When tetragonal CuZn₂GaTe₄ (I4̄2m) is calculated with DFT (r2SCAN), the theoretical Eg^dir is 1.13 eV.
When anti-K2NiF4-type K₄OBr₂ is calculated with hybrid DFT (HSE06), the theoretical Eg^dir is 2.20 eV.
We ran r²SCAN+U on trigonal FePO₄ and found that its theoretical Eg^dir is 3.01 eV.
We ran hybrid DFT (HSE06) on orthorhombic HoCrO₃ (remark: 4f levels left out) and found that its theoretical Eg^dir is 4.52 eV. Experimentally, HoCrO3 (Pnma) has an optical gap of 3.29 eV (from a Tauc plot for direct transitions, at an unstated temperature, by diffuse reflectance, on a powder).
When monoclinic Sr₃SbAs (P2₁/c) is calculated with hybrid DFT (HSE06), the theoretical Eg^dir is 1.13 eV and the theoretical band gap including spin-orbit coupling is 1.10 eV.
We ran hybrid DFT (HSE06) on monoclinic SiO₂ (Cm) and found that its theoretical Eg^dir is 7.45 eV. In the lab, SiO2 (P42/mnm) shows an optical gap of 8.75 eV (single crystal, 290 K, optical absorption threshold).
We ran hybrid DFT (HSE06) on BaTeO4 (P21/c) and found that its theoretical Eg^dir is 4.23 eV and its theoretical band gap including spin-orbit coupling is 4.23 eV.
We ran hybrid DFT (HSE06) on RbPaO3 (Pm-3m) and found that its theoretical Eg^dir is 5.26 eV.
When monoclinic GdAg₃Br₆ (C2) is calculated with hybrid DFT (HSE06), the theoretical Eg^dir is 3.47 eV.
We ran hybrid DFT (HSE06) on MgS (F-43m) and found that its theoretical Eg^dir is 4.55 eV.
We ran hybrid DFT (HSE06) on trigonal YbZn₂As₂ (P3̄m1) and found that its theoretical Eg^dir is 0.83 eV and its theoretical band gap including spin-orbit coupling is 0.50 eV.
When CdNiAlO4 (C2/c) is calculated with DFT (r2SCAN), the theoretical Eg^dir is 0.68 eV.
When orthorhombic AgGaP₂Se₆ (Pbca) is calculated with hybrid DFT (HSE06), the theoretical Eg^dir is 2.49 eV and the theoretical band gap including spin-orbit coupling is 2.48 eV. In experiments on AgGaP2Se6 (Pbca), the band gap is 2.6 eV (α, orthorhombic).
We ran hybrid DFT (HSE06) on Ba3In2O6 (I4/mmm) and found that its theoretical Eg^dir is 2.84 eV and its theoretical band gap including spin-orbit coupling is 2.10 eV. In experiments on it, the band gap is 2.8 eV (tetragonal, powder).
We ran hybrid DFT (HSE06) on monoclinic GeSbSe (C2/m) and found that its theoretical Eg^dir is 1.15 eV.
We ran hybrid DFT (HSE06) on hexagonal Sr₃SbBO₃ (P6₃/mmc) and found that its theoretical Eg^dir is 3.03 eV and its theoretical band gap including spin-orbit coupling is 2.76 eV.